| compound | symmetry | system | functional | remark | result | observed |
|---|---|---|---|---|---|---|
| CoCu3 intermetallic | P6_3/mmc, hexagonal | - | DFT (LDA) | - | N(E) within ~0.2 eV of EF 1.170 states/eV per atom; spin polarization near EF -71.18 %; maximum spin magnetic moment on a single atom 1.286 μB | - |
| Ge2SbAlS5 | - | sheet, +0.8% biaxial strain in its plane | DFT-PBEsol | doubtful | electron affinity 4.25 eV | - |
| LaVZn2 intermetallic | P4/mmm, tetragonal | - | WC | not the ground state | net spin moment 0.44 Bohr magnetons per atom | - |
| manganese molybdenum silicide (MnMoSi2) | P2_1, monoclinic | - | DFT-PBE | - | net spin moment 0.42 Bohr magnetons per atom | - |
| lithium ruthenium carbide (Li3RuC4) | Immm, orthorhombic | using the Sc3RuC4 cell parameters | DFT (r2SCAN) | - | N(E) within ~0.2 eV of EF 0.300 states/eV per atom | - |
| LiNbO3-type MgTiO3 | R3c | - | DFT-PBE | - | elastic modulus C13 83.64 GPa; elastic modulus C33 249.1 GPa; elastic modulus C44 63.61 GPa; Poisson's ratio (Hill) 0.288; polycrystalline longitudinal sound velocity 8.239 km s⁻¹; transverse elastic wave velocity in the polycrystal 4.499 km s⁻¹ | MgTiO3 (ilmenite structure, R-3): longitudinal speed of sound 8.38 km/s (polycrystal), transverse speed of sound 4.49 km/s (polycrystal) |
| zirconium titanium chromium nitride (Zr3Ti3CrN7) | Cm, monoclinic | - | DFT-PBE | - | average nearest-neighbor distance at the 6-coordinate Cr site 2.177 Å | - |
| titanium silicide (TiSi) | Cmmm, orthorhombic | (010)-plane biaxial strain: +3% | DFT-PBEsol | without LO-TO splitting | top zone-centre optical mode 339 cm-1 | - |
| Y2NAs | P3m1 | - | DFT-PBE | doubtful: it includes the strain energy of another functional's geometry | E_f -1.09 eV/atom | - |
| ordered Ba0.75Ca0.25F2 | Pm-3m, cubic | - | DFT-PBE | - | E_f -3.85 eV/atom | - |
| potassium copper silver phosphide (K4CuAgP2) | C2/m, monoclinic | - | DFT-PBEsol | - | lattice parameter a 7.491 Å; b 9.757 Å; unit-cell parameter c 5.766 Å; density 3.073 g/cm³; average nearest-neighbor distance 2.794 Å; angle β between the conventional lattice vectors a and c 91.54 ° | - |
| TaSi4C5 | Imm2, orthorhombic | - | DFT-PBEsol | - | E_f -0.05 eV/atom | - |
| lithium bismuth titanium oxide (LiBiTi2O6) | R3, rhombohedral | (0001)-plane biaxial strain: +1% | DFT-PBEsol | - | volume 11.5 Å^3/atom | - |
| hcp Cd | P6_3/mmc, hexagonal | - | DFT (LDA) | - | volume 19.8 Å^3/atom | volume 21.59 Å³/atom (diffraction) |
| SnSi2C3 | P3m1, trigonal | - | PET-OMAD-S+D3(BJ) (machine-learned potential) | - | E_f 0.18 eV/atom | - |
| ScFe4P2 | P42/mnm | - | DFT-PBE | - | E_f -0.72 eV/atom | - |